Calculations on a sheet of GaTe (space group R-3m) (2 layers) with HISS yield a computed minimum direct energy gap of 2.225 eV. Experiment gives GaTe (P63/mmc) a smallest direct gap of 1.45 eV (film, optical transmission).
Calculations on PdTeO3 (space group P21/m) with mTASK yield a computed minimum direct energy gap of 1.495 eV.
Calculations on Ba4BrHN2 (space group R-3m) with DFT-HSE06 yield a computed minimum direct energy gap of 2.070 eV.
Calculations on a (010)-oriented surface of SrCuBiS3 (strontium copper bismuth sulfide) (space group P21/m) (7.9 Å film) with PBEsol+D3(BJ) yield a computed minimum direct energy gap of 1.250 eV.
Calculations on a (100)-oriented surface of AsBa2MgSb (space group Cmc21) (7.1 Å film) with DFT-HSE06 yield a computed minimum direct energy gap of 0.937 eV.
Calculations on a (010)-oriented surface of monoclinic double perovskite InNbO6Sr2 (5.8 Å film) with DFT-HSE06 yield a computed minimum direct energy gap of 4.232 eV.
With DFT-PBEsol, we obtain for a (010)-oriented surface of GeSi (space group P21/m) (5.9 Å film, hydrogen-capped) a computed minimum direct energy gap of 1.409 eV.
Calculations on S2Sb4SeTe3 (space group Cm) with HSE06+D3(BJ) yield a computed minimum direct energy gap of 0.987 eV.
Calculations on a (110)-oriented surface of Ag3Zn2F8 (silver zinc fluoride) (space group C2/m) (11.1 Å film) with DFT-HSE06 yield a computed minimum direct energy gap of 0.187 eV.
With DFT-PBEsol, we obtain for the (010) surface of CsAsH2 (space group Cm) (8.9 Å film) a computed minimum direct energy gap of 1.762 eV.
With HISS, we obtain for a thin film exposing the (001) face of CaO2 (calcium oxide) (about 14 Å thick, with Sr for the outermost Ca) a computed minimum direct energy gap of 4.245 eV.
With DFT (LDA), we obtain for a sheet of WMoSSe3 (space group Pm) (1 layer) a computed minimum direct energy gap of 1.490 eV.
Calculations on a thin film exposing the (001) face of CaMgF4 (calcium magnesium fluoride) (about 8 Å thick (on the ordered crystal's own axes)) with mBEEF yield a computed minimum direct energy gap of 6.770 eV.
Calculations on a (010)-oriented surface of GeO4Sr2 (space group Fddd) (5.2 Å film) with DFT-r2SCAN yield a computed minimum direct energy gap of 3.400 eV.
With DFT-HSE06, we obtain for In2O8SnTe (space group Cmmm) a computed minimum direct energy gap of 2.558 eV.
Calculations on a (11-20)-oriented surface of PbSnSe2 (lead tin selenide) (space group R-3m) (4.3 Å film) with HISS yield a computed minimum direct energy gap of 2.047 eV.
With HSE06+D3, we obtain for an isolated sheet of I6LuSb (space group C2) (2 layers) a computed minimum direct energy gap of 3.339 eV.
With DFT-HSE06, we obtain for Ca2MgO3 (calcium magnesium oxide) (space group P-3m1) a computed minimum direct energy gap of 6.005 eV and a direction-averaged hole mass mh (harmonic mean) of 0.905 m_0.
With HISS, we obtain for an isolated sheet of Hf2SeTe3 (space group Pm) (3 layers) (remark: doubtful) a computed minimum direct energy gap of 0.420 eV.
Calculations on a (110)-oriented surface of Ag2BiSbSe4 (space group Imma) (8.6 Å film) with HSE12s yield a computed minimum direct energy gap of 1.485 eV.
With DFT-HSE06, we obtain for a (100)-oriented surface of In3N2P (space group Imm2) (5.6 Å film) a computed minimum direct energy gap of 1.642 eV.
Calculations on the (101) surface of LaAgF4 (space group P4/mmm) (13.2 Å film) with DFT-HSE06 yield a computed minimum direct energy gap of 4.907 eV.
Calculations on CsKS (cesium potassium sulfide) (space group P4/nmm) with DFT-PBEsol yield a computed minimum direct energy gap of 2.369 eV.
With DFT-HSE06, we obtain for a thin film exposing the (001) face of CsNaZnS2 (cesium sodium zinc sulfide) (about 8 Å thick (on the ordered crystal's own axes), with O for the outermost S) a computed minimum direct energy gap of 3.075 eV.